First-principles data

| Formula | Space group | System | observed | Theory | Remark | Highest optical phonon frequency at Γ [cm⁻¹] |
|---|---|---|---|---|---|---|
| YGaF6 | Fm-3m | - | - | SevenNet-0 (machine-learned potential) | without LO-TO splitting | 610 |
| Co4NiCu3 | R-3m | - | - | PET-OMat-S (machine-learned potential) | without LO-TO splitting | 287 |
| tetragonal CsO2 | I4/mmm | +2.4% biaxial strain in the (001) plane, other dimensions held | unstrained CsO2 (I4/mmm): highest zone-centre phonon = 1134 cm⁻¹ (powder, 295 K, Raman) | GGA-PBEsol | without LO-TO splitting | 1189 |
| Hf4CrAlN2 | P-6m2 | - | - | MACE-MPA-0 (machine-learned potential) | without LO-TO splitting | 379 |
| Cu4Ge2Se3S3 | Pm | - | - | PET-OMAD-S (machine-learned potential) | without LO-TO splitting | 349 |
| W5TaNi2 | P-4m2 | - | - | EAM (force field) | without LO-TO splitting | 300 |
| Ca3Cd4In2 | C2/m | - | - | PET-OMAD-S (machine-learned potential) | without LO-TO splitting | 184 |
| Fe2Ni9Sn | P4/mmm | - | - | GGA-PBEsol | without LO-TO splitting | 287 |
| Sr2RuAgZn6 | C2/m | - | - | GGA-PBEsol | without LO-TO splitting | 309 |
| MgCoGa | P4/nmm | - | - | PET-OMat-S (machine-learned potential) | without LO-TO splitting | 282 |
| Cs2NaP | P63/mmc | - | - | GGA-PBEsol | without LO-TO splitting | 181 |
| V3IrNi3Si5 | R3m | - | - | MACE-MPA-0 (machine-learned potential) | without LO-TO splitting | 316 |
| Pb2P2O5 | Immm | - | - | SevenNet-l3i5 (machine-learned potential) | without LO-TO splitting | 815 |
| HgMoO4 | I41/a | - | - | rVV10 | without LO-TO splitting | 821 |
| Cs2YScO4 | P-3m1 | - | - | SevenNet-l3i5 (machine-learned potential) | without LO-TO splitting | 492 |
| CsIF6 | R-3m | - | - | AM05 | without LO-TO splitting | 541 |
| Tl3ClBr2 | P-3m1 | - | - | SevenNet-l3i5 (machine-learned potential) | without LO-TO splitting | 127 |
| V4Mn | I4/m | - | - | HSE | without LO-TO splitting | 335 |
| YCrNi4 | F-43m | - | - | PET-OMat-S (machine-learned potential) | without LO-TO splitting | 323 |
| Zr2CrHf2Mn | Cmcm | - | - | r²SCAN | without LO-TO splitting | 277 |
| ZrTaN2 | Pmma | - | - | PET-OMAD-S (machine-learned potential) | without LO-TO splitting | 656 |
| NbMoCo | I4mm | - | - | GGA-PBEsol | without LO-TO splitting | 261 |
| Pt12Ni2Ru | I4/m | - | - | SevenNet-0 (machine-learned potential) | without LO-TO splitting | 165 |
| Li4UO5 | I4/m | +2.25% biaxial strain in the (001) plane | - | HSE | without LO-TO splitting | 744 |